Simulation summary

Formula; Space group; System; Functional; Result; lab value
Cr3TiO6; P1; -; r2SCAN+U; net magnetic moment μ 0.20 μB per atom; -
SrRhGa2Al4; P4/mmm; -; GGA-PBEsol; bulk modulus B 84 GPa; -
KSnSb; P63mc; carriers: electrons; PBEsol, with the gap widened to HSE06's; "electronic dielectric constant with a scissor shift to the HSE06 band gap 10.9; ε_static (E_g widened to the HSE06 value) 13.6"; -
plumbic oxide (PbO2); Pnma; -; HSE06 hybrid DFT; cell volume per atom 13.1 Å3/atom; PbO2 (P42/mnm): volume = 13.88 Å³/atom (diffraction)